Computed values

formula	space group	system	experiment	theory	remark	highest zone-center phonon [cm⁻¹]
TaTe2	P63/mmc, #194	-	-	PBE+D3(BJ)	without LO-TO splitting	223
CaCdCl4	-	two-dimensional crystal, uniaxial strain of +3% in the sheet plane, transverse to the shortest primitive vector	-	GGA-PBE	without LO-TO splitting	266
monoclinic InSe	C2/m	-	InSe (gamma (layered), R3m): highest zone-centre phonon = 227 cm⁻¹ (Raman)	PET-OMAD-S+D3(BJ) (machine-learned potential)	doubtful: it relaxed to a cell whose proportions differ from the given one's by over 8%; without LO-TO splitting	221
RbLiTa2O6	R32	-	-	MACE-MPA-0 (machine-learned potential)	without LO-TO splitting	892
FeOCl-type TiNBr	-	uniaxial [001] strain of -4.5%, laterally clamped	-	vdW-DF-C09	without LO-TO splitting	661
WMoO6	P4cc	-1% biaxial strain in the (100) plane	-	r²SCAN	without LO-TO splitting	1059
MgH4ZnO4	P2/m, #10	-	-	PBE+D3(BJ)	without LO-TO splitting	3720
stishovite (SiO2)	P42/mnm	at 2 GPa	SiO2 (P42/mnm) at ambient pressure: highest zone-centre phonon = 966.2 cm⁻¹ (Raman)	GGA-PBEsol	without LO-TO splitting	934
Hg2SeTe	P3m1, #156	uniaxial strain ∥ [11-20]: +1%	-	GGA-PBEsol	without LO-TO splitting	160
wurtzite BP	P63mc, #186	at 2.5 GPa	BP (zinc blende, F-43m) at ambient pressure: highest zone-centre phonon = 794 cm⁻¹ (300 K, Raman scattering)	r²SCAN	without LO-TO splitting	827
LuBi2N3	Immm, #71	-	-	MACE-MPA-0 (machine-learned potential)	without LO-TO splitting	416
Fe3PtNi8	C2/m, #12	-	-	EAM (force field)	without LO-TO splitting	308
AlIn2N3	P-3m1, #164	-	-	LDA	without LO-TO splitting	619
WS2	-	sheet	-	Stillinger-Weber (force field)	without LO-TO splitting	486
w-InN	-	under biaxial strain of -2.25% in the (11-20) plane, other dimensions fixed	InN (F-43m): highest zone-centre phonon = 457 cm⁻¹ (film, Raman scattering)	GFN1-xTB (tight binding)	without LO-TO splitting	454
TaNbC2	P-6m2, #187	-	-	GGA-PBEsol	without LO-TO splitting	695